Simulation summary

PBEsol gives PbFCl-type SrFCl (-1.5% uniaxial strain along [100]) a cell volume per atom of 19.2 Å^3/atom. In experiments on unstrained SrFCl (P4/nmm), the volume is 19.74 Å³/atom (diffraction).
PBE gives TmMn3Cd2 (P6/mmm) a cell volume per atom of 18.9 Å^3/atom.
PBE gives monoclinic SnGeSb$_{2}$Te$_{5}$ (Cm) (-1% uniaxial strain along [001]) a cell volume per atom of 32.9 Å^3/atom.
LDA predicts that orthorhombic AgInAsCl (I2$_{1}$2$_{1}$2$_{1}$) (-1.5% biaxial strain in the (001) plane) has a cell volume per atom of 25.6 Å^3/atom.
PBE predicts that In6AlSb7 (R3) (-1.2% biaxial strain in the (0001) plane) has a cell volume per atom of 34.9 Å^3/atom.
SevenNet-l3i5 (machine-learned potential) predicts that monoclinic Pt$_{3}$PdSi$_{4}$ (Pm) has a cell volume per atom of 15.3 Å^3/atom.
PBE gives tetragonal TiNbRu$_{2}$ (P4/mmm) a cell volume per atom of 15.2 Å^3/atom.
PET-OMat-S+D3(BJ) (machine-learned potential) gives hexagonal Ga$_{2}$SeS (P-6m2) a cell volume per atom of 23.0 Å^3/atom.
revTPSS gives hexagonal MgSc$_{2}$C$_{2}$ (P-6m2) a cell volume per atom of 15.7 Å^3/atom.
MACE-MPA-0 (machine-learned potential) gives monoclinic Nb$_{2}$W$_{5}$ (C2/m) a cell volume per atom of 16.6 Å^3/atom.
PET-OMat-S (machine-learned potential) predicts that cubic NaNdZr$_{2}$O$_{6}$ (Fm-3m) (at 10 GPa) has a cell volume per atom of 13.3 Å^3/atom.
MACE-MPA-0 (machine-learned potential) predicts that Pb3CdSn2Te6 (Amm2) (-2% biaxial strain in the (100) plane) has a cell volume per atom of 32.5 Å^3/atom.
PBEsol gives Cd2SSe (R-3m) a cell volume per atom of 20.9 Å^3/atom.
PET-OMat-S (machine-learned potential) gives hexagonal Ba$_{4}$OBr$_{6}$ (P6$_{3}$mc) (-2.25% uniaxial strain along [0001]) a cell volume per atom of 34.8 Å^3/atom.
PBE predicts that spinel MgGa2O4 (Fd-3m) has a cell volume per atom of 11.0 Å^3/atom.
PBE predicts that monoclinic TiVGeSi$_{3}$ (C2) (-1.6% uniaxial strain along [001]) has a cell volume per atom of 13.8 Å^3/atom.
PBEsol predicts that monoclinic PtNi$_{3}$Al$_{4}$ (Pm) (+3% uniaxial strain along [010]) has a cell volume per atom of 12.8 Å^3/atom.
LDA predicts that monoclinic Cs$_{2}$Sn$_{2}$Cl$_{3}$Br$_{3}$ (Cm) has a cell volume per atom of 34.1 Å^3/atom.
LDA predicts that monoclinic Y$_{6}$ScInN$_{8}$ (C2/m) (+1.2% uniaxial strain along [001]) has a cell volume per atom of 13.5 Å^3/atom.
LDA gives 1T-hafnium ditelluride a cell volume per atom of 27.7 Å^3/atom.
GFN1-xTB (tight binding) gives tetragonal SiSn (I-4m2) a cell volume per atom of 27.1 Å^3/atom.
r2SCAN gives tetragonal ZnMn$_{2}$O$_{4}$ (zinc manganite) (I4$_{1}$/a) (remark: not the ground state) a cell volume per atom of 10.7 Å^3/atom. In the lab, ZnMn2O4 (I41/amd) shows a volume of 10.80 Å³/atom (diffraction).
PET-OMAD-S (machine-learned potential) predicts that CsBC7 (Amm2) has a cell volume per atom of 14.6 Å^3/atom.
PBE+D3(BJ) predicts that trigonal AlB$_{5}$N$_{5}$P (P3m1) has a cell volume per atom of 9.2 Å^3/atom.